Computed values

r²SCAN predicts that KTlS [P3m1] has an electron effective mass of 0.30 m_e.

SevenNet-l3i5 (machine-learned potential) gives NiCoRh$_{4}$La$_{2}$B$_{2}$ [I4/mmm, #139] (remark: without LO-TO splitting) a highest zone-center phonon of 564 cm-1.

HSE predicts that ordered Sn$_{0.75}$Ge$_{0.25}$Se [Pm, #6] (-0.75% uniaxial strain along [010]) has a theoretical smallest direct gap of 1.471 eV.

r2SCAN+D3(BJ) predicts that RuSrTeO$_{6}$ [P312, #149] (at 5 GPa) has a volume of 13.4 Å³/atom.

GGA-PBEsol predicts that Al$_{3}$AsSb$_{2}$ [P3m1, #156] (-2.4% biaxial strain in the (0001) plane) has a theoretical smallest direct gap of 0.469 eV.

PET-MAD-S 1.6 (machine-learned potential) predicts that Mo3WTe8 [P-6m2] (remark: doubtful: it includes the strain energy of another functional's geometry) has a formation energy of -0.24 eV/atom.

HSEsol gives NiSiO3 [R-3] a volume of 8.5 Å³/atom.

HISS gives Ni$_{2}$BaGe$_{2}$O$_{7}$ [I4/mmm, #139] (remark: not the ground state) a magnetic moment of 0.33 μB/atom.

r²SCAN predicts that ZnMg$_{5}$O$_{6}$ [P$\bar{6}$m2, #187] (+2% biaxial strain in the (11-20) plane) has a volume of 11.2 Å³/atom.

PET-OMat-S (machine-learned potential) gives ordered GeS$_{0.25}$Se$_{0.5}$Te$_{0.25}$ [P4/mmm, #123] a lowest optical phonon at the zone centre (negative if imaginary) of -136.2 cm⁻¹.

r²SCAN predicts that LaPtGeN [P4/nmm] has a volume of 17.6 Å³/atom.

r2SCAN-L predicts that W$_{5}$Ta$_{2}$ [I4/mmm, #139] has a volume of 16.6 Å³/atom.

r2SCANh gives PbZr$_{3}$Ba$_{4}$O$_{12}$ [Im$\bar{3}$m, #229] a volume of 14.9 Å³/atom.

GGA-PBEsol predicts that AuNiY$_{2}$C [P4/mmm, #123] (on the lattice of Y2NiCuC) has a resistivity times mean free path, ρλ (in the basal plane) of 15.07 10⁻¹⁶ Ω m² and a resistivity times mean free path, ρλ (along c) of 7.561 10⁻¹⁶ Ω m².

GGA-PBEsol predicts that Sn$_{2}$CdPbSe$_{4}$ [P2/m, #10] has a volume of 25.9 Å³/atom.

GGA-PBEsol predicts that Ge3Sn3C2 [R3m] has a lowest optical phonon at the zone centre (negative if imaginary) of 21.17 cm⁻¹.

SOGGA11 gives SnC [P4$_{2}$/mnm, #136] a volume of 16.7 Å³/atom.

GGA-PBEsol predicts that AlB2-type CaSi$_{2}$ (at 10 GPa) (remark: without LO-TO splitting) has a highest zone-center phonon of 488 cm-1. In the lab, CaSi2 (layered Zintl phase, R-3m) at ambient pressure shows a highest zone-centre phonon of 415 cm⁻¹ (powder, Raman spectroscopy).

HSE gives ordered Hf$_{1.5}$Ti$_{0.5}$Pd [P4mm, #99] a volume of 18.6 Å³/atom.

LDA predicts that ordered CsCdBr$_{0.5}$Cl$_{2.5}$ [Cm, #8] (remark: doubtful: it includes the strain energy of another functional's geometry) has a formation energy of -1.60 eV/atom.

r²SCAN gives PbRaSO$_{6}$ [P312, #149] a volume of 15.2 Å³/atom.

GGA-PBEsol gives Mn$_{5}$Sc [F$\bar{4}$3m, #216] (remark: not the ground state; without LO-TO splitting) a highest zone-center phonon of 338 cm-1.

LDA predicts that Ga2Al2As2PSb [P2] has a volume of 23.1 Å³/atom.

PET-OMat-S (machine-learned potential) gives ordered YFe$_{2}$Si$_{1.5}$Ge$_{0.5}$ [Amm2, #38] (+2.4% biaxial strain in the (001) plane) a volume of 15.6 Å³/atom.

EAM (force field) gives MgZrNi2 [Fm-3m] a lowest optical phonon at the zone centre (negative if imaginary) of 169.3 cm⁻¹.

GGA-PBEsol gives WRu2Cu [Ama2] a lowest optical phonon at the zone centre (negative if imaginary) of 87.27 cm⁻¹, an electron-phonon coupling constant λ of 0.435 and an electrons' mean free path at 300 K of 4.431 nm.

r2SCAN+SOC predicts that CuBa$_{2}$S$_{3}$ [Immm, #71] has a formation energy of -1.70 eV/atom.

GGA-PBEsol gives SnIn$_{2}$MgS$_{4}$ [I$\bar{4}$2m, #121] a volume of 23.7 Å³/atom.

r²SCAN predicts that TlHSiF$_{6}$ [P1, #1] (remark: doubtful) has a hole mass (harmonic mean over directions) of 2.771 m_e.

vdW-DF3-opt1 gives ZnRu$_{2}$W [Fm$\bar{3}$m, #225] (at 7.5 GPa) a density of states within about 0.2 eV of the Fermi level of 0.156 states/eV per atom and a mean Fermi velocity of 5.262 10⁵ m/s.

MACE-MPA-0 (machine-learned potential) gives CdS [R3m, #160] (+2.25% biaxial strain in the (0001) plane) a lowest optical phonon at the zone centre (negative if imaginary) of 28.46 cm⁻¹.

PBEsol+SOC gives MgLu3Y2 [P4/mmm] a density of states within about 0.2 eV of the Fermi level of 1.308 states/eV per atom.